DFT results

Experiment gives LiZnP (F-43m) a volume of 16.08 Å³/atom (diffraction).
Task: estimate the optB86b-vdW result for lithium zinc phosphide (LiZnP) (space group F-43m).
Answer: atomic volume 16 A^3/atom

Experimentally, HoPt3 (Pm-3m) has a volume of 16.78 Å³/atom (diffraction).
Q: What does r²SCAN+D4 give for HoPt3 (space group Pm-3m)?
A: The atomic volume is 17 A^3/atom.

As measured, NbI5 (P-1) has a volume of 37.95 Å³/atom (diffraction).
Q: What does LDA give for NbI5 (space group P-1)?
A: The atomic volume is 35 A^3/atom.

Task: estimate the revPBE result for HfAu3 (space group Pmmn).
Answer: atomic volume 19 A^3/atom

Q: What does vdW-DF-cx give for thulium nickel borocarbide (TmNi2B2C) (space group I4/mmm)?
A: The atomic volume is 10 A^3/atom.

Experimentally, NiB (Cmcm) has a volume of 8.02 Å³/atom (diffraction).
Q: What does r²SCAN+D3 give for NiB (space group Cmcm)?
A: The atomic volume is 8 A^3/atom.

When Be3Al2Si6O18 (P6/mcc) is measured, the volume is 11.63 Å³/atom (diffraction).
Task: estimate the r²SCAN+D4 result for Be3Al2Si6O18 beryl.
Answer: atomic volume 12 A^3/atom

Q: What does B3LYP give for copper monofluoride (CuF) (space group F-43m)?
A: The atomic volume is 15 A^3/atom.

Experimentally, DyVO4 (I41/amd) has a volume of 13.34 Å³/atom (diffraction).
Q: What does vdW-DF3-opt2 give for zircon-type dysprosium orthovanadate?
A: The atomic volume is 13 A^3/atom.

Experiment gives Cu3SbSe4 (I-42m) a volume of 22.59 Å³/atom (diffraction).
Q: What does HSE06+D3 give for Cu3SbSe4 (space group I-42m)?
A: The atomic volume is 22 A^3/atom.

Task: estimate the optB86b-vdW result for ZrAu2 (space group I4/mmm).
Answer: atomic volume 19 A^3/atom

In the lab, PtHg (P4/mmm) shows a volume of 16.88 Å³/atom (diffraction).
Q: What does HSEsol give for L10 PtHg?
A: The atomic volume is 17 A^3/atom.

Q: What does optB86b-vdW give for MgBr2 (space group P-3m1)?
A: The atomic volume is 27 A^3/atom.

In experiments on BaEr2ZnO5 (Pnma), the volume is 13.70 Å³/atom (diffraction).
Q: What does revPBE+D3 give for BaEr2ZnO5 (space group Pnma)?
A: The atomic volume is 14 A^3/atom.

Q: What does optB86b-vdW give for gamma-trigermanium tetranitride?
A: The atomic volume is 10 A^3/atom.

Task: estimate the r²SCAN+rVV10 result for LiCu3TiS4 (space group P-43m).
Answer: atomic volume 18 A^3/atom

In experiments on Cr3Ga (Pm-3n), the volume is 12.58 Å³/atom (diffraction).
Q: What does r²SCAN+rVV10 give for A15 Cr3Ga (space group Pm-3n)?
A: The atomic volume is 14 A^3/atom.

Experiment gives RbBa2P5O15 (Pc) a volume of 14.94 Å³/atom (173 K, diffraction).
Q: What does LAK give for RbBa2P5O15 (space group Pc)?
A: The atomic volume is 15 A^3/atom.

Measurements on FeSO4 (Pnma) find a volume of 11.81 Å³/atom (293 K, diffraction).
Q: What does rVV10 give for beta-iron(II) sulphate?
A: The atomic volume is 12 A^3/atom.

Task: estimate the r²SCAN+rVV10 result for zinc-blende GaSb (space group F-43m).
Answer: atomic volume 28 A^3/atom

Task: estimate the r²SCAN+D4 result for TlHgCl3 (space group Pnma).
Answer: atomic volume 28 A^3/atom

When GeP (C2/m) is measured, the volume is 20.75 Å³/atom (90 K, diffraction).
Q: What does HSE06+D3 give for monoclinic germanium monophosphide?
A: The atomic volume is 19 A^3/atom.

In the lab, MgI2 (P-3m1) shows a volume of 34.18 Å³/atom (150 K, diffraction).
Q: What does vdW-DF3-opt2 give for CdI2-type magnesium diiodide?
A: The atomic volume is 34 A^3/atom.

Experimentally, CsYZnSe3 (Cmcm) has a volume of 29.82 Å³/atom (153 K, diffraction).
Task: estimate the RPBE result for CsYZnSe3 (space group Cmcm).
Answer: atomic volume 33 A^3/atom